First-principles data

| Compound | Symmetry | System | Functional | Remark | Result | expt. |
|---|---|---|---|---|---|---|
| YF₃(101̄0) surface | P3̄m1 | 17.0-Å-thick slab | rSCAN | doubtful: it includes the strain energy of another functional's geometry | surface energy per unit area 0.45 J m-2 | - |
| ordered GeS₀.₅Se₀.₅ | Pmc2₁ | free-standing 2D crystal, thickness of 4 layers | GGA-PBEsol | doubtful | E_vac − E_VBM 4.77 eV | GeS0.5Se0.5 (alloy, Pnma): ionisation energy = 5.6 eV (XPS) |
| GaAlN2 | Cm | (010) surface, 4.8 Å film | PET-OMAD-S (machine-learned potential) | - | surface energy per unit area 2.15 J m-2 | - |
| VSe2 | P-3m1 | Sb substituting for Se, under +1.5% of biaxial strain in the (0001) plane, 1 in 16 | HSE06 | doubtful | total spin moment per cell 0.444 μ_B | - |